DFT results

When rhombohedral Ir3S8 (space group R-3, #148) is calculated with r2SCAN, the modulus of rigidity is 89 GPa and the Young's modulus is 216 GPa.
In the lab, YIr2 (Fd-3m) shows a volume of 17.58 Å³/atom (diffraction). When hexagonal YIr2 (space group P63/mmc, #194) is calculated with r2SCAN, the volume is 17.8 Å3/atom.
When tetragonal CuMn14S14At (space group I-4, #82) is calculated with HSE06, the magnetization M is 0.00 μ_B/atom.
When tetragonal MgBeGe2As4 (space group I-4, #82) is calculated with HSE06, the E_form is -0.25 eV per atom.
When orthorhombic La2Cu3O6 (space group Cmmm, #65) is calculated with PBEsol, the volume is 12.5 Å3/atom.
We ran HSE06 on tetragonal HgZn15Ga2Al2S16Cl12 (space group P-4, #81) and found that its computed electronic band gap Eg with SOC included is 2.70 eV.
We ran HSE06 on triclinic Be4Si4SbAs7 (space group P1, #1) and found that its volume is 19.5 Å3/atom.
We ran r2SCAN on trigonal La10O10TeSe4 (space group P-3m1, #164) and found that its modulus of rigidity is 49 GPa and its Young's modulus is 126 GPa.
We ran HSE06 on monoclinic Y23AgAl8O48 (space group Pm, #6) and found that its computed electronic band gap Eg with SOC included is 1.73 eV.
We ran r2SCAN on Vac_N⁰ in tetragonal YZr2N3 (space group I4/mmm, #139) (N-rich) and found that its energy of formation is 3.86 eV.
We ran r2SCAN on the triclinic Mg2Zr5O12(2-10) surface (space group P1, #1) and found that its specific surface energy is 1.15 J m-2.
We ran r2SCAN on TiMnOs2 (space group Fm-3m) and found that its mass per unit volume is 14.24 g/cm^3, its energy above the convex hull of competing phases is 114 meV/atom, its cohesion energy is 6.38 eV per atom and its DOS at the Fermi level is 0.57 per eV per atom.